DFT results

When Co$_{4}$NiPd$_{3}$ (P-6m2, no. 187) is calculated with EAM (force field), the Voigt–Reuss–Hill shear modulus is 51.86 GPa, the Hill Young's modulus E$_{H}$ is 140.9 GPa, the C11 is 252.1 GPa, the C12 is 150.9 GPa, the C13 is 112.5 GPa and the C33 is 248.1 GPa. When HfTi$_{2}$Mo$_{9}$ (Immm, no. 71) is calculated with PET-MAD-S 1.6 (machine-learned potential), the Voigt–Reuss–Hill shear modulus is 82.09 GPa, the Hill Young's modulus E$_{H}$ is 213.7 GPa, the highest Γ-point phonon frequency of the simulation cell is 273.4 cm⁻¹, the formation energy referenced to the Immm phases of TiMo$_{3}$ and HfMo$_{3}$ is 4.207 meV per atom, the polycrystalline Poisson's ratio ν (Hill average) is 0.302 and the polycrystalline longitudinal sound velocity is 5.450 km/s. When Ga$_{13}$CN (R3m, no. 160) is calculated with HSE, the Voigt–Reuss–Hill shear modulus is 45.08 GPa, the Hill Young's modulus E$_{H}$ is 112.7 GPa, the highest Γ-point phonon frequency of the simulation cell is 716.4 cm⁻¹, the polycrystalline Poisson's ratio ν (Hill average) is 0.250, the polycrystalline longitudinal sound velocity is 5.047 km/s and the aggregate shear-wave velocity V$_{S}$ is 2.913 km/s. When HgZnSe$_{2}$ (Pmn2$_{1}$, no. 31) is calculated with GGA-PBEsol, the Voigt–Reuss–Hill shear modulus is 19.98 GPa, the Hill Young's modulus E$_{H}$ is 53.64 GPa, the polycrystalline Poisson's ratio ν (Hill average) is 0.342, the polycrystalline longitudinal sound velocity is 3.473 km/s, the aggregate shear-wave velocity V$_{S}$ is 1.700 km/s and the Θ$_{D}$ (elastic) is 193.2 K. When Ga$_{2}$AlNP$_{2}$ (P3m1, no. 156) is calculated with PET-OMAD-S (machine-learned potential), the Voigt–Reuss–Hill shear modulus is 46.12 GPa, the Hill Young's modulus E$_{H}$ is 119.2 GPa, the C11 is 149.6 GPa, the C12 is 67.50 GPa, the C13 is 55.64 GPa and the C33 is 212.1 GPa. When Cd$_{3}$Zn$_{2}$Se$_{3}$TeS (Cm, no. 8) is calculated with Stillinger-Weber (force field), the Voigt–Reuss–Hill shear modulus is 30.40 GPa, the Hill Young's modulus E$_{H}$ is 78.32 GPa, the highest Γ-point phonon frequency of the simulation cell is 413.6 cm⁻¹, the formation energy referenced to the Cm phases of Cd$_{3}$Zn$_{2}$Se$_{3}$Te$_{2}$ and Cd$_{3}$Zn$_{2}$Se$_{3}$S$_{2}$ is 12.51 meV per atom, the polycrystalline Poisson's ratio ν (Hill average) is 0.288 and the polycrystalline longitudinal sound velocity is 4.307 km/s. We ran SevenNet-0 (machine-learned potential) on CuSbS (Pnma, no. 62) and found that its Voigt–Reuss–Hill shear modulus is 10.58 GPa, its Hill Young's modulus E$_{H}$ is 29.70 GPa, its polycrystalline Poisson's ratio ν (Hill average) is 0.403, its polycrystalline longitudinal sound velocity is 3.515 km/s, its aggregate shear-wave velocity V$_{S}$ is 1.417 km/s and its Θ$_{D}$ (elastic) is 168.4 K. We ran GGA-PBEsol on CdHg3Te4 (I-42m) and found that its Voigt–Reuss–Hill shear modulus is 14.08 GPa, its Hill Young's modulus E$_{H}$ is 37.98 GPa, its C11 is 52.65 GPa, its C12 is 36.46 GPa, its C13 is 36.47 GPa and its C33 is 52.51 GPa. When Co$_{2}$AgAl (P-6m2, no. 187) is calculated with EAM (force field), the Voigt–Reuss–Hill shear modulus is 45.97 GPa, the Hill Young's modulus E$_{H}$ is 123.0 GPa, the C11 is 199.4 GPa, the C12 is 108.2 GPa, the C13 is 82.11 GPa and the C33 is 199.9 GPa. When Rb$_{5}$AuO$_{2}$Te (P4/mmm, no. 123) is calculated with MACE-MPA-0 (machine-learned potential), the Voigt–Reuss–Hill shear modulus is 10.10 GPa, the Hill Young's modulus E$_{H}$ is 26.12 GPa, the C11 is 38.21 GPa, the C12 is 8.93 GPa, the C13 is 12.13 GPa and the C33 is 48.61 GPa. Measurements on GaAs (F-43m) find a shear modulus of 46.6 GPa, a Young's modulus of 117 GPa and a Poisson's ratio of 0.24. We ran GFN1-xTB (tight binding) on rock-salt GaAs and found that its Voigt–Reuss–Hill shear modulus is 23.52 GPa, its Hill Young's modulus E$_{H}$ is 63.47 GPa, its C11 is 131.1 GPa, its C12 is 39.70 GPa, its C44 is 14.57 GPa and its polycrystalline Poisson's ratio ν (Hill average) is 0.349. We ran GGA-PBEsol on Ba$_{4}$SrMg$_{3}$Si$_{4}$ (Pm, no. 6) and found that its Voigt–Reuss–Hill shear modulus is 21.56 GPa, its Hill Young's modulus E$_{H}$ is 53.92 GPa, its highest Γ-point phonon frequency of the simulation cell is 256.7 cm⁻¹, its formation energy referenced to the Pnma phases of BaSrSi and BaMgSi is 19.19 meV per atom, its polycrystalline Poisson's ratio ν (Hill average) is 0.250 and its polycrystalline longitudinal sound velocity is 4.040 km/s.